First-principles data

At the PET-OMat-S (machine-learned potential) level, V6NiBi2 (space group P-62m, no. 189) shows a V/N of 16.5 Å³ per atom. According to TASK, RbLiCuAs (space group P2_1/m, no. 11) (remark: doubtful) has a reciprocal of the direction-averaged inverse hole effective mass of 0.352 mₑ. At the r2SCAN+SOC level, rocksaline MgWN2 shows an electron effective mass of 0.48 mₑ. At the SevenNet-l3i5 (machine-learned potential) level, Cd4OS3 (space group Pmn2_1, no. 31) shows a G_H of 16.16 GPa, a modulus of elasticity (Hill average) of 44.55 GPa, a Poisson's ratio (Voigt–Reuss–Hill average) of 0.379, an isotropic aggregate V_P of 4.085 km s⁻¹, a transverse sound velocity v_t of the polycrystalline aggregate of 1.805 km s⁻¹ and a Debye temperature from elastic constants of 211.7 K. According to PBEsol, Cd2Hg6S5Te3 (space group P3m1, no. 156) has a V/N of 28.6 Å³ per atom. According to rev-vdW-DF2, HfZrSeO5 (space group Pm) has a V/N of 13.4 Å³ per atom. At the r2SCAN level, Hf4Zr2FeAs2 (space group Amm2, no. 38) (-3% [010] uniaxial strain) shows a unit-cell parameter a of 3.546 Å, a unit-cell parameter b of 12.56 Å, a cell length c of 7.550 Å, a ρ_calc of 10.89 g/cm³, a mean distance to the closest neighbouring atom of 2.705 Å and a shortest Zr–neighbor distance in the first coordination shell of 2.558 Å. According to PBEsol, MnGe4Se5 (space group I4, no. 79) (remark: not the ground state) has a V/N of 21.0 Å³ per atom. According to LDA, Zn2SbTi3O8 (space group R-3m, no. 166) has a D(E) averaged from about 0.4 eV below to about 0.4 eV above E_F of 0.358 states/eV per atom. According to r2SCANh, BaAgTeF (space group P4/nmm) has a calculated minimum direct band gap of 2.764 eV. At the PBEsol level, MgNi2Te3 (space group P6_322, no. 182) shows a V/N of 20.1 Å³ per atom. According to r2SCAN+SOC, Pd6AuCu (space group P4/mmm, no. 123) has a V/N of 14.8 Å³ per atom. According to r2SCAN, Sc3N (space group R-3c, no. 167) (biaxially strained by -0.5% in the (10-10) plane) has a V/N of 18.1 Å³ per atom. According to rev-vdW-DF2, Nb3S4Se2 (space group P3m1, no. 156) has a formation energy of -1.08 eV/atom. At the MACE-MPA-0 (machine-learned potential) level, Sc6C3N2 (space group R-3m, no. 166) shows a V/N of 15.0 Å³ per atom. According to optB88-vdW, CsBH2F2 (space group P-4m2, no. 115) (Pmm2 site ordering, fraction of unlike pairs = 0%) (remark: doubtful: it includes the strain energy of another functional's geometry) has an energy relative to the ordered Imm2 structure of -52.39 meV/atom. According to PBEsol, Ti4Pt5Al (space group P4/mmm, no. 123) (in the unit cell of Ti4Ru5Al) has a mean distance to the closest neighbouring atom of 2.615 Å and a mean Pt-site bond distance (CN = 8) of 2.626 Å. According to PBEsol, TiTaIrRu5 (space group Pmm2, no. 25) (in the unit cell of TiTaIrCo5) has a bulk modulus B of 611 GPa. According to SevenNet-l3i5 (machine-learned potential), GaAg3 (space group P6_3/mmc, no. 194) has a V/N of 17.7 Å³ per atom. At the HSE06 level, CoPtRh3Al3 (space group P4mm) shows a calculated band gap of 0.00 eV. At the PBEsol level, molybdenum disilicide (MoSi2) (space group Pnma, no. 62) shows a V/N of 14.0 Å³ per atom. Measurements on MoSi2 (I4/mmm) find a volume of 13.42 Å³/atom (diffraction). At the r2SCAN level, Sr2Ca2MgCdP4 (space group Cm, no. 8) (+2% [100] uniaxial strain) shows a unit-cell parameter a of 17.03 Å, a unit-cell parameter b of 4.258 Å, a cell length c of 6.939 Å, a ρ_calc of 3.406 g/cm³, a mean distance to the closest neighbouring atom of 2.757 Å and a shortest Sr–neighbor distance in the first coordination shell of 3.070 Å. According to LDA, MnSnSe4 (space group P2/m) (spins up-down-up-down) (remark: doubtful) has an energy difference ΔE with respect to the FM-initialised solution of 49.42 meV per Mn atom. At the evGW0@PBEsol level, MgZn5S6 (space group C222) (-3% uniaxial strain along [001], other dimensions held) shows a calculated minimum direct band gap of 3.816 eV and a 50th-percentile optical transition energy of 7.942 eV. At the HSE06 level, BaOsSbO6 (space group P312, no. 149) shows a calculated band gap of 1.72 eV. At the v2-sregTM level, La5Ag4Cd (space group P4/mmm, no. 123) (biaxially strained by +1% in the (001) plane) shows a D(E) averaged from about 0.2 eV below to about 0.2 eV above E_F of 1.208 states/eV per atom. At the r2SCAN+rVV10 level, LaScAl2O6 (space group P4/mmm, no. 123) (at 9 GPa) shows a V/N of 9.7 Å³ per atom. According to PET-OMat-S+D3(BJ) (machine-learned potential), trippkeite copper(II) metaarsenite (biaxially strained by -1.5% in the (110) plane) has a V/N of 14.8 Å³ per atom. When unstrained CuAs2O4 (P42/mbc) is measured, the volume is 14.65 Å³/atom (diffraction). According to r2SCAN, Al2CuAgO4 (space group P-6m2, no. 187) has a G_H of 71.88 GPa, a modulus of elasticity (Hill average) of 190.6 GPa, a C11 of 322.0 GPa, a C12 of 86.20 GPa and a C13 of 78.09 GPa. According to HSE06, Ir5Ni7 (space group P3m1, no. 156) has a D(E) averaged from about 0.4 eV below to about 0.4 eV above E_F of 0.399 states/eV per atom, a spin polarisation near the Fermi level of -0.84 % and a maximum local spin moment of 1.235 Bohr magnetons. At the PBEsol+DMFT level, Mn2C (space group Pnnm, no. 58) (+1.6% [010] uniaxial strain) shows a highest long-lived on-site d-electron moment in the paramagnetic (PM) phase of 1.067 Bohr magnetons, a largest equal-time local magnetic moment of any d shell of 2.222 Bohr magnetons and a ratio of the quasiparticle effective mass to the band mass of 2.366. According to PBEsol, PbSi5 (space group Fmm2, no. 42) (-3% [100] uniaxial strain) has a D(E) averaged from about 0.4 eV below to about 0.4 eV above E_F of 0.186 states/eV per atom, an elastic strain energy of 5.872 meV/atom and a uniaxial stress σ (positive in tension) of -2.361 GPa.